First-principles data

Within EV93, rhombohedral copper niobium oxide CuNbO3 [R-3, #148] (on the lattice of MnNbO3) is found to have a calculated direct band gap of 1.203 eV. Experimentally, unstrained CuNbO3 (C2/m) has a smallest direct gap of 2.09 eV (powder, diffuse reflectance).
Within r2SCAN, monoclinic tin magnesium oxide SnMgO2 [P2_1/m, #11] is found to have a mean Mg-site bond distance (CN = 4) of 1.999 Å.
Within PBEsol, VSn2TaO8 [Immm] is found to have a polycrystalline longitudinal sound velocity of 6.749 km s⁻¹, a transverse elastic wave velocity in the polycrystal of 3.562 km s⁻¹ and a Debye temperature from elastic constants of 524.0 K.
orthorhombic Cu3AsS3Se [Aem2, #39] was studied in PBEsol, where its density of states within about 0.4 eV of the Fermi energy equals 0.325 states/eV per atom and its relative energy E_rel (reference: Cm ordering) equals 0.724 meV/atom.
Within M06-2X, orthorhombic ZrSeTe [I2_12_12_1, #24] is found to have an absorption edge at α = 10 μm⁻¹ of 4.240 eV, an optical reflectivity at a wavelength of 589 nm of 16.04 %, a n(589 nm) of 2.336, an optical constant k at λ = 589 nm of 0.000, a n(193 nm) of 2.160 and an optical constant k at λ = 193 nm of 1.651.
Within SCAN+rVV10, MnP-type WP [Pnma, #62] (+5.4% shear strain between [001] and [100]) is found to have a density of states within about 0.2 eV of the Fermi energy of 0.361 states/eV per atom.
Within PBEsol, tetragonal Cd2OSe [I-42d, #122] is found to have a volume of 21.4 Å³/atom.
Within SevenNet-l3i5 (machine-learned potential), tetragonal ordered TiTa0.5Nb0.5NiGa5 [I4/mmm, #139] is found to have a formation energy of -0.25 eV atom⁻¹.
Within r2SCAN, hexagonal strontium gold phosphide SrAuP [P6_3/mmc, #194] is found to have a VRH shear modulus G of 42.93 GPa, a VRH Young's modulus of 107.2 GPa, a second-order elastic constant C11 of 163.9 GPa, a second-order elastic constant C12 of 58.71 GPa, a second-order elastic constant C13 of 31.70 GPa and a second-order elastic constant C33 of 98.26 GPa.
Within PBEsol, orthorhombic hafnium nickel silicide HfNiSi3 [Cmmm, #65] is found to have a formation energy of -0.62 eV atom⁻¹.
rhombohedral Nb3Co2Mo2 intermetallic [R-3m, #166] was studied in PET-OMat-S (machine-learned potential) (remark: without LO-TO splitting), where its highest-frequency Γ mode without LO–TO splitting equals 250 1/cm.
monoclinic CoAsO4 [P2/m, #10] was studied in rev-vdW-DF2, where its bulk modulus K equals 78 GPa.